Calculated properties

ordered Sr0.5Ca1.5NF [R-3m] by HSE06 hybrid DFT => calculated electronic band gap 2.8 eV
Te2Se [P-3m1] by r²SCAN+rVV10 => E_form 0.1 eV atom⁻¹
CaF2 [P4_2/mnm] by HSE06 hybrid DFT => calculated smallest valence-to-conduction band separation at the same k-point 8.93 eV, mass density 2.69 g/cm^3; vs experimental value: CaF2 (CaF2 type, Fm-3m): density = 3.18 g/cm³; CaF2 (Fm-3m): smallest direct gap = 12.1 eV (far-UV reflectance)
CaNiSi2O6 [C2/c] by r2SCAN meta-GGA => G-modulus 69 GPa, E-modulus 176 GPa
InGaTiO5 [P2_1/c] by r²SCAN+rVV10 => net magnetization 0.0 μ_B/atom
Hf3SnO8 [Cmmm] by r2SCAN meta-GGA => net magnetization 0.0 μ_B/atom
CsVN2 [Fd-3m] by r2SCAN meta-GGA => bulk modulus B 116 GPa
Na4MoO5 [P-1] by r2SCAN meta-GGA => calculated electronic band gap 3.3 eV